Calculated properties

Formula; Space group; Case; Theory; Remark; Result; observed
rhombohedral ZnCdGe2O6; R3; -; DFT-LDA; -; computed smallest direct gap 2.117 eV; -
tetragonal Sr2TiNbO6; P4/mmm; -; DFT-LDA; -; density of states within about 0.2 eV of the Fermi level 0.194 states/eV per atom; -
trigonal ordered Ga0.75Al0.25P; P3m1; uniaxial strain ∥ [0001]: +2%; GFN1-xTB (tight binding); -; volume 23 Å³/atom; -
tetragonal CoFeNi2; P4mm; -; MACE-MPA-0 (machine-learned potential); -; "elastic constant C44 119.8 GPa; Poisson's ratio (Hill average) 0.308; longitudinal speed of sound in a polycrystal 5.796 km/s; transverse speed of sound in a polycrystal 3.054 km/s; elastic Debye temperature 454.2 K"; -
orthorhombic Ag3Cu2NiSn2; Pmm2; -2.25% (001) biaxial strain; r²SCAN; -; "lattice constant a 4.401 Å; lattice constant b 5.580 Å; lattice constant c 5.244 Å; density 9.632 g/cm³; mean distance to the nearest neighbour 2.683 Å; strain normal to the (001) plane 3.612 %"; -
trigonal Cr2WMoN4; P3m1; -; r²SCAN; doubtful; density of states within about 0.4 eV of the Fermi level 0.569 states/eV per atom; -
monoclinic CdHg5Te6; Pm; -; PET-OMat-S (machine-learned potential); -; bulk modulus 34 GPa; -
tetragonal TaVS5; I4mm; at 3 GPa; GGA-PBEsol; -; "lattice constant a 6.243 Å; lattice constant c 10.55 Å; density 3.167 g/cm³; mean distance to the nearest neighbour 2.179 Å; shortest distance from Ta to its first shell of neighbours 2.212 Å; longest distance from Ta to its first shell of neighbours 2.313 Å"; -
3C-SiC; -; -; GGA-PBEsol; -; computed smallest direct gap 4.444 eV; smallest direct gap = 6.0 eV (cubic, 300 K)
trigonal MnH2O2; P-3m1; in the MgH2O2 lattice; revTPSS; doubtful; hole mass (harmonic mean over directions) 1.509 m_e; -
VMnAs; P4/nmm; +2.25% biaxial strain in the (100) plane, other dimensions held; GGA-PBE; -; computed band gap 0.0 eV; -
rhombohedral NaBiTe2; R-3m; -; r²SCAN; -; volume 33 Å³/atom; -
L12 Pt3Zn; Pm-3m; -; GGA-PBEsol; without LO-TO splitting; highest zone-center phonon frequency 198 cm-1; -
monoclinic GeSi2O6; C2; +3% (001) biaxial strain; rigid-ion Morse (force field); -; "energy relative to the unstrained cell 5.437 meV/atom; mean in-plane stress, positive in tension 2.069 GPa"; -
tetragonal MnFe2Ni3; P4/mmm; -1.6% (001) biaxial strain; MEAM (force field); -; "energy relative to the unstrained cell 6.028 meV/atom; mean in-plane stress, positive in tension -5.371 GPa"; -
orthorhombic YHf2Nb; Pmm2; -; PET-OMat-S (machine-learned potential); -; volume 23 Å³/atom; -
rhombohedral Hf3Zr2C2N3; R3m; +1.6% (0001) biaxial strain; GGA-PBE; -; computed band gap 0.0 eV; -
orthorhombic ordered GaP0.25As0.75; Amm2; +3% (001) biaxial strain, out-of-plane dimension fixed; r²SCAN; without LO-TO splitting; highest zone-center phonon frequency 317 cm-1; -
PbSrTi2O6; Fm-3m; -; GGA-PBEsol; -; "mean electronic relative permittivity 7.492; long-wavelength refractive index (mean over directions) 2.737; birefringence (extraordinary less ordinary index) 0.000"; Pb0.5Sr0.5TiO3 (alloy): refractive index = 2.27 (film, at 532 nm)
tetragonal KMgSb; P4/nmm; -4.5% (001) biaxial strain; DFT-LDA; -; volume 28 Å³/atom; unstrained KMgSb (P4/nmm): volume = 31.65 Å³/atom (diffraction)
cubic CoCuAl; F-43m; -; DFT-LDA; -; "density of states within about 0.2 eV of the Fermi level 0.804 states/eV per atom; mean Fermi velocity 3.128 10⁵ m/s; largest spin moment on one atom 0.000 μB"; -
wurtzite ZnS; -; -; GGA-PBEsol; -; "elastic constant C33 149.2 GPa; elastic constant C44 28.24 GPa"; C33 = 140 GPa (single crystal, ultrasonic), C44 = 28.6 GPa
trigonal Ga2AlN3; P3m1; -; DFT-LDA; -; volume 11 Å³/atom; -
VPO3; -; isolated sheet; WC; doubtful; ionization energy 5.1 eV; -